Calculated properties

Calculations on Co2CuAl3 (space group Cmmm, No. 65) with SevenNet-0 (machine-learned potential) yield a bulk modulus K of 159 GPa.

With DFT (LDA), we obtain for ZrTiTe4 (space group C2/m) (remark: doubtful: it includes the strain energy of another functional's geometry) an enthalpy of formation of -0.8 eV atom⁻¹.

With DFT-r2SCAN, we obtain for TiV2Mo (space group Immm, No. 71) an enthalpy of formation of 0.0 eV atom⁻¹.

Calculations on Zn2VSe2S2 (space group C2, No. 5) (1:1 superlattice) with SevenNet-l3i5 (machine-learned potential) yield a bulk modulus K of 36 GPa.

Calculations on SrRhNiBi2 (space group P4/nmm, No. 129) with DFT-r2SCAN yield a crystallographic density D_x of 9.528 g/cm³, a mean nearest-neighbour (NN) spacing of 2.810 Å, an a of 4.714 Å, a unit-cell edge length c of 10.46 Å and an average distance from Bi to its 4 nearest neighbors of 2.684 Å.

With PET-OMat-S (machine-learned potential), we obtain for HfTiCr4 (space group F-43m) (1 + 1 superlattice) a Debye temperature from elastic wave velocities of 362.8 K.

Calculations on purple plague (AuAl2) (space group Fm-3m) with vdW-DF3-opt2 yield a cell volume per atom of 18 A^3/atom. Measurements on it find a volume of 18.00 Å³/atom (diffraction).

Calculations on Ni (space group Fm-3m, No. 225) with DFT (LDA) yield a density of states within about 0.4 eV of the Fermi energy of 1.523 states/eV per atom, a degree of spin polarisation around E_F of -60.71 %, a largest on-site spin moment of 0.633 Bohr magnetons, an E_MCA (positive: easy axis, negative: easy plane) of 0.000 meV per atom, a magnetocrystalline anisotropy energy density (positive for an easy axis) of 0.000 MJ/m³ and an orbital magnetic moment μ_L of the most magnetic species of 0.046 Bohr magnetons. In the lab, it shows an ordered moment of 0.62 μB (for Ni, neutron scattering) and a magnetic anisotropy constant of -0.005 MJ/m³ (fcc, 298 K).

With DFT-r2SCAN, we obtain for HfW2N (space group P4/nmm, No. 129) a density of states within about 0.4 eV of the Fermi energy of 0.446 states/eV per atom.

Calculations on CsAuHgTe2 (space group Cmme, No. 67) with DFT-HSE06 yield an enthalpy of formation of -0.6 eV atom⁻¹.

Calculations on MgPb2SnSe4 (space group C2/m, No. 12) with DFT-HSE06 yield a calculated energy gap of 0.7 eV.

With PET-OMAD-S (machine-learned potential), we obtain for K2AlInSb2 (space group P2/m) (2 + 2 superlattice) an enthalpy of formation of -0.3 eV atom⁻¹.